Calculated properties

PBEsol gives InGaPAs (P-4m2) a volume of 24.0 Å³ per atom. MACE-MPA-0 (machine-learned potential) gives In3PAsSb (Imm2) a volume of 30.6 Å³ per atom. r2SCAN+rVV10 gives TaSi2 (Fm-3m) (remark: doubtful) an average vF of 6.793 10⁵ m/s. PBEsol gives W3MoO12 (Cmmm) (remark: doubtful: it includes the strain energy of another functional's geometry) an enthalpy of formation of -2.10 eV per atom. PET-OMat-S+D3(BJ) (machine-learned potential) gives SiSe2 (P3121) an E − E(P6222) of -189.3 meV per atom. r2SCAN predicts that CoNiSi2 (Pmn21) (on the lattice of PtNiSi2) has a density of states N(E) averaged over approximately EF ± 0.2 eV of 0.317 states/eV per atom. As measured, unstrained NaMgSb (P4/nmm) has a volume of 27.57 Å³/atom (diffraction). SevenNet-l3i5 (machine-learned potential) gives NaMgSb (P4/nmm) (-2.4% biaxial strain in the (001) plane) a volume of 26.9 Å³ per atom. PET-MAD-S 1.6 (machine-learned potential) gives Cu2ZnZrSe4 (I-42m) a second-order elastic constant C44 of 18.07 GPa and a ν_VRH of 0.407. revPBE gives Mo3Zr2N5 (R-3m) (remark: doubtful: it includes the strain energy of another functional's geometry) an enthalpy of formation of -0.76 eV per atom. PBE+D3 gives TlSe (P63/mmc) (+1% biaxial strain in the (0001) plane, other dimensions held) a density of states N(E) averaged over approximately EF ± 0.2 eV of 0.543 states/eV per atom and an average vF of 5.400 10⁵ m/s. SevenNet-0 (machine-learned potential) gives Sr2CaZr3O9 (Cmmm) an enthalpy of formation of -3.18 eV per atom. PBE predicts that CaMoSe2Cl (I-4m2) (remark: doubtful: it includes the strain energy of another functional's geometry) has an enthalpy of formation of -0.88 eV per atom. HSE06@PBE predicts that Zn2AsI (R3m) (at 2 GPa) has a theoretical direct band gap of 1.193 eV. PBEsol predicts that Mg4SSe3 (Cm) (Cm order with 46% unlike pairs) has a ρ of 3.018 g/cc, an average nearest-neighbor distance of 2.504 Å, a lattice constant a of 13.38 Å, a b of 8.341 Å, a lattice constant c of 9.844 Å and an angle between the a and c axes of the conventional cell of 132.8 deg. r2SCAN gives CuPt-ordered In2PAs (R3m) (remark: doubtful: it includes the strain energy of another functional's geometry) an enthalpy of formation of -0.39 eV per atom. PET-OMat-S+D3(BJ) (machine-learned potential) predicts that a nanosheet of BiSbSe2Te (+1.5% biaxial strain in its plane) (remark: without LO-TO splitting) has a highest-frequency Γ mode without LO–TO splitting of 184 cm⁻¹.